Calculated properties

trizinc dinitride [#206] was studied in r2SCAN + SOC, where its energy separation between the VBM and the split-off band equals 0.031 eV, its SOC-induced valence-band spin splitting equals 0.00 meV, its valence-band spin-splitting strength α$_v$ equals 0.00 eV Å, its magnitude of the conduction-band spin splitting equals 0.00 meV and its spin-splitting parameter α of the conduction band equals 0.00 eV Å. the silver chromium tantalum sulfide Ag$_2$Cr$_3$TaS$_8$ [#53] was studied in DFT (r2SCAN), where its magnetic moment equals 0.00 μB per atom. Ag8As [I4/mmm] was studied in DFT (r2SCAN), where its nearest-neighbour Ag–Ag distance equals 2.89 Å and its NN Ag–As separation equals 2.92 Å. the Ca-Sc-Pd compound Ca$_3$ScPd$_4$ [#123] was studied in DFT (r2SCAN), where its absorption cross section per unit volume of a small sphere in water from 400 to 700 nm equals 39 μm²/μm³ and its absorption cross section per unit volume of a small sphere in water from 700 to 1350 nm equals 4.0 μm²/μm³. Within DFT (r2SCAN), PdCu6Sn [P-6m2] is found to have a DOS at the Fermi level (SOC included) of 0.26 per eV per atom. Within DFT (r2SCAN), the Nb-V-Au compound Nb$_6$VAu [#65] is found to have a Bader volume averaged over Nb sites of 17.0 Å3, a Bader volume averaged over V sites of 13.5 Å3 and a Bader volume averaged over Au sites of 22.9 Å3. the rubidium lithium barium iodide RbLiBa$_2$I$_6$ [#146] was studied in r2SCAN+rVV10, where its Bader volume averaged over Rb sites equals 29.1 Å3, its Bader volume averaged over Li sites equals 4.5 Å3, its Bader volume averaged over Ba sites equals 30.4 Å3 and its Bader volume averaged over I sites equals 59.6 Å3. Within DFT (r2SCAN), La3Co2Si2N3 [I4/mmm] is found to have a plasma frequency of 2.68 eV, a Fermi-surface rms average of v$_F$ of 3.61 ×10⁵ m/s, a λ × ρ$_0$ of 26.8 ×10⁻¹⁶ Ω m², a lowest free-carrier plasma energy of 1.78 eV, a max. plasma freq. of 3.03 eV and a ρ × λ (best axis) of 20.7 ×10⁻¹⁶ Ω m². LaBeGe2 [Cmcm] was studied in DFT (r2SCAN), where its La 5d electron count per atom (filled states) equals 2.1, its lanthanum 5d band centre (filled states only, Fermi level at zero) equals -3.13 eV, its La 4f electron count per atom (filled states) equals 0.2, its lanthanum 4f band centre (filled states only, Fermi level at zero) equals -1.72 eV, its Ge 4s electron count per atom (filled states) equals 1.2 and its germanium 4s band centre (filled states only, Fermi level at zero) equals -8.91 eV. CaCd3Br8 [R-3m] was studied in r2SCAN+rVV10, where its density-of-states mass of conduction electrons equals 0.32 m0, its effective density of states at the conduction band edge at room temperature equals 4.5e+18 cm^-3, its splitting between the lowest and second-lowest conduction bands equals 0.43 eV, its m$_h$* equals 2.6 m0, its m$_{dh}$* equals 15 m0 and its effective density of states in the valence band at room temperature equals 1.4e+21 cm^-3. thorium(IV) oxide [#225] was studied in DFT (r2SCAN), where its shear modulus equals 93.9 GPa, its elastic modulus (E) equals 244 GPa, its Poisson ratio equals 0.30, its D$_{calc}$ equals 9.98 g cm⁻³, its inverse volume compressibility equals 200 GPa and its Ranganathan–Ostoja-Starzewski anisotropy index equals 0.35. When it is measured, the shear modulus is 97.2 GPa (single crystal, 298 K, Voigt-Reuss-Hill average of ultrasonic single-crystal constants), the Young's modulus is 240 GPa (ceramic, 99.5% pure, not fully dense (9.25 g/cm3)), the Poisson's ratio is 0.28 (303 K, density 9700 kg/m3), the density is 10 g/cm³ (face-centered cubic, 298 K, x-ray) and the bulk modulus is 193 GPa (fluorite, single crystal, from stiffness constants). Within DFT (r2SCAN), the lanthanum gallium tin oxide La$_3$Ga$_5$SnO$_{14}$ [#150] is found to have an EFG tensor eigenvalue V$_{zz}$ for La of -8.56 ×10²¹ V/m², an asymmetry parameter η of the La EFG tensor of 0.67, a magnitude of the La quadrupole coupling constant of 42.7 MHz, a frequency of the uppermost La NQR line of 8.71 MHz, an EFG tensor eigenvalue V$_{zz}$ for Sn of -4.55 ×10²¹ V/m² and an asymmetry parameter η of the Sn EFG tensor of 0.00. Within r2SCAN+rVV10 shifted to the HSE06 gap, Li3PoO3(OH) [P21/m] is found to have a static index of refraction (electronic only) of 1.87, an ε$_∞$ of 3.51, a 589 nm refractive index of 1.92, a long-wavelength Δn of 0.058, a birefringence at 589 nm of 0.065 and a V-number of 29. Within DFT (r2SCAN), La2Cu3Zn2 [C2/m] is found to have a magnitude of the Zn quadrupole coupling constant of 16.4 MHz and a frequency of the uppermost Zn NQR line of 4.61 MHz. the Ca-Ir-Zn compound Ca$_2$Ir$_2$Zn$_3$ [#12] was studied in DFT (r2SCAN), where its mean atomic volume equals 19.3 Å^3/atom. Sc2NbN3 [Pnma] was studied in DFT (r2SCAN), where its unscreened plasma energy of the conduction electrons equals 5.36 eV, its minimum unscreened ħω_p over polarizations equals 3.89 eV, its lowest volume plasmon energy E$_p$ equals 2.35 eV, its width of the transparent window on the high-energy side of the plasmon equals 0.01 eV, its −ε′/ε″ (633 nm) equals 2.0 and its solar-weighted absorptance of an optically thick sample equals 35 %. CuTeBr [P21/c] was studied in r2SCAN+rVV10, where its NN Cu–Br separation equals 2.36 Å and its NN Cu–Te separation equals 2.55 Å. Within DFT (r2SCAN), the Ti-Nb compound Ti$_2$Nb$_5$ [#139] is found to have a Bader volume averaged over Ti sites of 14.5 Å3 and a Bader volume averaged over Nb sites of 19.2 Å3. Na4LiBr5 [R-3m] was studied in r2SCAN + SOC, where its electronic band gap at the r2SCAN+SOC level equals 5.00 eV. Gd4Mo4O11 [Pbam] was studied in r2SCAN+U, where its band gap pressure coefficient equals -6.2 meV/GPa, its computed hydrostatic deformation potential of the gap (dE_g/dlnV) equals 0.81 eV, its d ln μ/d ln V of the magnetic moment μ equals 0.38 and its inverse volume compressibility equals 132 GPa. Within DFT (r2SCAN), NaScCr$_2$O$_8$·2H$_2$O [#15] is found to have an electron effective mass m* of 4.60 m0. Within r2SCAN+U+rVV10, the silver nickel iodide AgNi$_2$I$_6$ [#162] is found to have a mean atomic volume of 30.7 Å^3/atom. Sc2Pd3Si5 [Ibam] was studied in DFT (r2SCAN), where its reflectivity at 450 nm equals 51 %, its reflectivity at 550 nm equals 51 %, its reflectivity at 633 nm equals 54 % and its reflectivity at 650 nm equals 54 %. Within DFT (r2SCAN), the Rh-Pd-Sn compound RhPd$_{14}$Sn [#38] is found to have a Fermi-level density of states of 1.19 per eV per atom.